First-principles data

[PET-OMAD-S+D3(BJ) (machine-learned potential)] W3S2Se2Te2 [P3m1, no. 156], P3m1 chemical order, 4% hetero-pairs: cell volume per atom = 19.9 Å³/atom
[rVV10] C4O6 [P21/c]: cell volume per atom = 11.0 Å³/atom
[r2SCAN] Li7SbO6 [R3, no. 146]: cell volume per atom = 9.1 Å³/atom [measured: volume = 9.05 Å³/atom (diffraction)]
[PBEsol] W3GaC2 [P63/mmc, no. 194], at 4 GPa: cell volume per atom = 12.0 Å³/atom
[r²SCAN+D3(BJ)] C4H6N6O3 [C2/c, no. 15], (001) plane strained biaxially by +1.2%: cell volume per atom = 9.5 Å³/atom [measured: unstrained C4H6N6O3 (C2/c): volume = 9.76 Å³/atom (100 K, diffraction)]
[HSEsol] Pt4MgGa5 [Cm], +2% uniaxial strain along [001]: cell volume per atom = 16.3 Å³/atom
[WC] FeNiAs [P-62m, no. 189] (remark: not the ground state): cell volume per atom = 12.1 Å³/atom
[PBEsol] InB3P3As [Cm, no. 8], at 2 GPa: cell volume per atom = 14.9 Å³/atom
[HSE06] NiAs-type magnesium telluride: cell volume per atom = 26.0 Å³/atom [measured: MgTe (P63mc): volume = 33.00 Å³/atom (diffraction)]
[PET-OMAD-S (machine-learned potential)] boron antimonide (BSb) [P42/mnm, no. 136]: cell volume per atom = 18.8 Å³/atom
[r²SCAN+D3(BJ)] Ta3SBr7 [Cm], -1.5% uniaxial strain along [010]: cell volume per atom = 24.9 Å³/atom
[vdW-DF2] Ba3Mg2Cu2Bi4 [P-3m1, no. 164], (0001) plane strained biaxially by +1%: cell volume per atom = 36.0 Å³/atom
[HSE06+D3] molybdenum(IV) selenide (MoSe2) [P-6m2, no. 187], at 1 GPa: cell volume per atom = 20.2 Å³/atom
[mBEEF] Nb6AlPb [Pm-3, no. 200]: cell volume per atom = 17.9 Å³/atom
[r²SCAN+rVV10] C18H12N6NiS4 [P-1, no. 2], at 1 GPa: cell volume per atom = 11.5 Å³/atom [measured: C18H12N6NiS4 (P-1) at ambient pressure: volume = 12.39 Å³/atom (15 K, diffraction)]
[PBEsol] alpha-germanium(II) telluride [R3m, no. 160]: cell volume per atom = 26.2 Å³/atom [measured: GeTe (Fm-3m): volume = 26.81 Å³/atom (diffraction)]